niobium nitride [Cmcm] was studied in PBEsol, where its V/N equals 10.6 Å³ per atom. Experiment gives NbN (Fm-3m) a volume of 10.47 Å³/atom (diffraction).